BLYP gives Rb2MnCl4Br2 in I4/mmm, tetragonal a formation energy of -1.7 eV per atom.
DFT (r2SCAN) gives Ga2Al3P3Sb2 in Imm2, orthorhombic (remark: doubtful) a mean electron effective mass of 0.38 electron masses.
rMS-RPBEl predicts that HfCuSiP in P4/nmm, tetragonal (remark: doubtful: it includes the strain energy of another functional's geometry) has a formation energy of -0.6 eV per atom.
GFN1-xTB (tight binding) predicts that SiC in Cmmm, orthorhombic has a volume of 15 Å³ per atom. Measurements on SiC (24-layer polytype, R3m) find a volume of 10.37 Å³/atom (diffraction).